Simulation summary

Crystal; Space group; System; Theory; Remark; Result; experiment
hexagonal Pt3Er5; No. 193; -; DFT (r2SCAN); -; atomic volume 22.7 Å^3/atom; -
tetragonal Al2Ir2Ca; No. 129; -; DFT-PBE; -; "D_calc 8.63 g/cm^3; cohesive energy E_c 5.44 eV per atom; N(E_F) 0.35 per eV per atom"; -
osmium on the (0001) face of ruthenium (temperature 85 °C, pressure 100 Pa); -; -; RPBE; counted from water less hydrogen; ΔE(O*) -0.01 eV; -
ScPd; Pm-3m; (111) surface; DFT-PBE; -; γ_surf 1.34 J m⁻²; -
PbThI6; P21/m; Tl on Pb's site; the study of a defect (r²SCAN+rVV10, against HSE06's band edges, with one trapped carrier's self-interaction removed); -; "mid-gap defect formation energy in the most favourable chemical-potential limit 0.53 eV; peak emission energy E_em 1.52 eV; classical capture barrier 0.69 eV"; -
RbPt2; Fd-3m; -; DFT-PBE; -; "D_calc 12.50 g/cm^3; signed distance to the hull of all other phases (positive above) -26 meV/atom; cohesive energy E_c 3.98 eV per atom; N(E_F) 0.43 per eV per atom"; -
orthorhombic Cu9K2S6; No. 25; -; DFT (r2SCAN); -; magnetic moment 0.00 μ_B/atom; -
MoSe2 grown at 1100 °C (anion share 0.7) with Nb at a doping level of 10^19.78 cm⁻³; -; -; HSE06 defect energies with mass action; an upper limit; log₁₀(compensating charge density/cm⁻³) 12; -
rhombohedral YOBr; No. 166; -; DFT (r2SCAN); -; D_calc 4.74 g/cm^3; -
epsilon-FeSi; P213; (100) surface; DFT (r2SCAN); -; γ_surf 2.07 J m⁻²; -
Si(111) with coverages θ_H = 2/3 and θ_I = 1/3 at strain ε = −2%; -; -; VASP (PBE); -; "grafting energy -0.248 eV per site; ionization energy 4.79 eV; electron affinity (EA) 4.43 eV"; -
tetragonal BiLuO4; No. 119; -; hybrid DFT (HSE06); -; theoretical electronic band gap 2.42 eV; -
monoclinic CuAcSe2; No. 14; -; DFT (r2SCAN); -; ΔH_f -1.54 eV per atom; -
ZrW; Pm-3m; (210) surface; DFT-PBE; -; γ_surf 2.08 J m⁻²; -
Si grown at 1200 °C and doped with B to 10^18.5 cm⁻³; -; -; our DFT code (r²SCAN); -; "log10 of the p-type carrier density in 1/cm³ 18.50; acceptor level E_A 0.0274 eV; dopant supersaturation -0.579 eV"; -
orthorhombic Pr6O6S5; No. 38; -; hybrid DFT (HSE06); 4f levels left out; theoretical electronic band gap 2.74 eV; -
Ba2IrPtGa2; P21/m; (101) surface; r²SCAN+rVV10; -; γ_surf 0.47 J m⁻²; -
KSr5TaO8; I4mm; -; DFT (r2SCAN); -; magnetic moment 0.00 μ_B/atom; -
MgTe grown at 1000 °C (anion share 0.95) with Li at a doping level of 10^17.62 cm⁻³; -; -; VASP (PBEsol); -; "log10 of the p-type carrier density in 1/cm³ 16.92; decimal logarithm of the solubility in atoms per cubic centimetre 21.48; dopant supersaturation -1.03 eV"; -
Pd on Rh(100), at 418 K and 0.02 ML/s; -; -; VASP (PBE); -; "E_diff (terrace) 0.694 eV; common logarithm of the number of islands per square centimeter 12.13; proportion of seed left uncovered after 1 monolayers 9.40 %; proportion of atoms substituted into the seed layer by exchange 0.0 %"; -
orthorhombic Ag2SbTeO7; No. 74; -; DFT (r2SCAN); -; atomic volume 12.5 Å^3/atom; -
Zr2SnH3; P-3m1; -; DFT (r2SCAN); -; "D_calc 6.54 g/cm^3; signed distance to the hull of all other phases (positive above) 84 meV/atom; cohesive energy E_c 4.11 eV per atom; N(E_F) 0.29 per eV per atom"; -
LaIn3; Pm-3m; (211) surface; DFT (r2SCAN); -; γ_surf 0.67 J m⁻²; -
rhombohedral PaRaN2; No. 166; -; DFT (r2SCAN); -; atomic volume 19.1 Å^3/atom; -
rock-salt RbF; -; -; hybrid DFT (HSE06); -; theoretical electronic band gap 7.64 eV; band gap = 10.3 eV (NaCl structure)
rhombohedral LaRbS2; No. 166; -; DFT (r2SCAN); -; atomic volume 30.9 Å^3/atom; volume = 30.54 Å³/atom (293 K, diffraction)
BAs, doped with 10^19 cm⁻³ Si, grown at 1600 °C with anion share 1 and 10^−1 bar of hydrogen, annealed at 1000 °C; -; -; our DFT code (r²SCAN); -; "log10 of the p-type carrier density in 1/cm³ 19.00; acceptor level E_A 0.0453 eV; log₁₀(compensating charge density/cm⁻³) 15.74; decimal logarithm of the solubility in atoms per cubic centimetre 20.28; dopant supersaturation -0.687 eV"; -
rhombohedral Rh7Ac3Li2; No. 160; -; DFT (r2SCAN); -; ΔH_f -0.47 eV per atom; -
rhombohedral W2CO2; No. 166; -; DFT (r2SCAN); -; magnetic moment 0.00 μ_B/atom; -
HfO2: polar orthorhombic HfO2 with 1 C and 3 Si added, and 3 Hf removed, structure 4a3e69; -; -; our DFT code (PBEsol); -; net change in energy since the start 1.33 eV; -
Dion–Jacobson layered perovskite Nb3Sr2CsO10; -; neutral vacant O site; DFT (r2SCAN); -; total magnetic moment difference (cell with one vacancy minus perfect cell) 0.04 Bohr magnetons; -
hexagonal InBaGeH; No. 186; -; r²SCAN+rVV10; -; "D_calc 5.47 g/cm^3; cohesive energy E_c 3.38 eV per atom"; -